Calculated properties

(110) Ag4 Ni1 Sc5 surface (space group P4/mmm, no. 123), 6.9 Å film by LDA → DOS within ~0.2 eV of EF 1.023 states/eV per atom
LaPdSn2 (space group Cmcm), (100) surface, 6.7 Å film by HSE06 → theoretical band-gap energy 0.0 eV
(110) Cu1 Fe1 Hf2 surface (space group Fm-3m, no. 225), 4.5 Å film by r²SCAN → DOS within ~0.2 eV of EF 0.941 states/eV per atom, spin polarization near the Fermi level -22.43 %, largest local magnetic moment (spin contribution) 1.735 Bohr magnetons
Be1 Sb2 Si1 (space group I-42d, no. 122), aluminum incorporated on the silicon sublattice (AlSi), 1 in 8 by r²SCAN → lattice parameter a 5.816 Å, lattice constant c 11.73 Å, doped-site bond distance d_avg, averaged over the 4 nearest neighbours 2.644 Å, volumetric strain based on volume per atom 0.390 %
(001) F4 Mg1 Mn1 surface (space group C2/c, no. 15), 3.6 Å film by PBEsol → electron affinity (EA) 2.9 eV
Mg2 S5 Te1 Zn4 (space group Cm, no. 8) by r²SCAN → mean nearest-neighbour (NN) distance of sulfur for a coordination number of 4 2.398 Å
Ca1 Ga4 Ni1 Pd2 (space group R-3m, no. 166), platinum incorporated on the palladium sublattice (PtPd), 1 in 8 by HSE06 → DOS within ~0.4 eV of EF 0.308 states/eV per atom
Ba1 Li3 O12 Ta4 (space group Im-3, no. 204), neutral lithium vacancy (VLi), 40-atom cell by MS1 (remark: doubtful: the average over energy may be far from the value at the Fermi level itself, and can even change the other way) → DOS within ~0.4 eV of EF 0.106 states/eV per atom
Ag1 Al6 Ca1 (space group P4/mmm, no. 123), neutral aluminum vacancy (VAl) (5-fold site), 32-atom cell, from the pure elements by SevenNet-l3i5 (machine-learned potential) → ΔEf 0.8 eV
Ni3 Rh2, (001) film, about 13 Å thick ({110} on the underlying cubic axes), with Cu for the outermost Ni by vdW-DF-cx → net magnetic moment μ 0.2 Bohr magnetons per atom
(100) Fe10 Si1 surface (space group C2/m, no. 12), 9.9 Å film by PBEsol → vacuum work function 4.1 eV
Cr1 Ir3 (space group Pm-3m, no. 221) by vdW-DF-cx → DOS within ~0.4 eV of EF 0.792 states/eV per atom, spin polarization near the Fermi level 36.26 %, largest local magnetic moment (spin contribution) 1.705 Bohr magnetons
La2Pd3ZnSn4 (space group C222), Pt substituting for Pd (5-fold site), 1 in 9 by r²SCAN → DOS within ~0.4 eV of EF 0.407 states/eV per atom
Co1 I1 N2 O2 (space group Pnma, no. 62) by r2SCAN+D3(BJ) → lattice parameter a 10.36 Å, lattice parameter b 3.828 Å, lattice constant c 12.48 Å; vs lab value: a = 10.58, b = 3.86, c = 12.66 Å (diffraction, on the paper's own axes)
(100) Co3 Pd2 Pt1 surface (space group C2/m, no. 12), 5.5 Å film by r2SCAN+rVV10 → vacuum work function 4.7 eV
(10-10) C8 Cs1 surface (space group P6/mmm, no. 191), 12.9 Å film by PBEsol → vacuum work function 2.8 eV
La2 Sb2 Y1 (space group P4/mbm, no. 127) by MN15-L → DOS within ~0.4 eV of EF 0.882 states/eV per atom
Ba1 Ir2 Sn2 (space group Cmme, no. 67), gallium incorporated on the tin sublattice (GaSn) (4-fold site), 1 in 12 by r²SCAN → lattice parameter a 6.463 Å, lattice parameter b 6.460 Å, lattice constant c 11.03 Å, doped-site bond distance d_avg, averaged over the 4 nearest neighbours 2.605 Å, volumetric strain based on volume per atom -1.065 %
(100) Ag3 Au1 Ba3 surface (space group C2/m, no. 12), 11.2 Å film by HSE06 → vacuum work function 2.4 eV
(100) O1 Sc3 Sn1 surface (space group P4/mbm, no. 127), 12.3 Å film by r²SCAN → mean distance to the closest neighbouring atom 2.330 Å, film thickness measured between the outermost atomic centers 11.65 Å, shortest interatomic distance d_min 2.010 Å
Au4 Ta1 (space group I4/m, no. 87) by HISS+SOC → DOS within ~0.4 eV of EF 0.443 states/eV per atom
L12 FePt3 (space group Pm-3m), Sc substituting for Fe, 1 in 8 by r2SCAN+rVV10 (remark: not the ground state) → DOS within ~0.4 eV of EF 0.712 states/eV per atom, spin polarization near the Fermi level -23.01 %, net spin magnetic moment per cell 34.47 Bohr magnetons, largest local magnetic moment (spin contribution) 3.626 Bohr magnetons
In1 Si1 Te3, gallium incorporated on the silicon sublattice (GaSi) in a sheet, 1 in 6 by PBEsol (remark: doubtful) → vacuum work function 5.3 eV
Pd1 S1 Se1 (space group P3m1, no. 156), sheet, 5 layers by HSE06+D3(BJ) (remark: doubtful: this k-mesh is coarse for a metal) → vacuum work function 5.0 eV
Ti6Rh7Al16 (space group Fm-3m), V substituting for Ti, 1 in 6 by SOGGA → DOS within ~0.4 eV of EF 0.500 states/eV per atom
Ru2Ni3CuAl6 (space group P4mm), neutral Cu-on-Ru antisite (site 2 of 2), 48-atom cell, from the pure elements by PET-OMat-S (machine-learned potential) → ΔEf 0.4 eV
Al1 Re8 Ti1 Zr2 (space group P3m1, no. 156) by PBEsol → formation energy from the elements -0.2 eV atom⁻¹
4H-PbI2, sheet, 4 layers by r2SCAN+D3(BJ) → valence band maximum below the vacuum level 6.5 eV
ordered Mg0.75Zn0.25Se (space group P-43m, no. 215), antimony incorporated on the selenium sublattice (SbSe), 1 in 16 by PBEsol → theoretical widest DOS gap near the Fermi level EF 1.218 eV, theoretical HOMO-LUMO gap 0.000 eV
Se1 Te5 Ti2 W1 (space group Cm, no. 8) by HSE06 → theoretical band-gap energy 0.0 eV
(10-10) Hf6 Pt1 Se2 surface (space group P-62m, no. 189), 6.4 Å film by PBEsol → vacuum work function 3.8 eV
S1 Sc2 (space group P63mc, no. 186) by r²SCAN → lattice parameter a 3.539 Å, lattice constant c 11.45 Å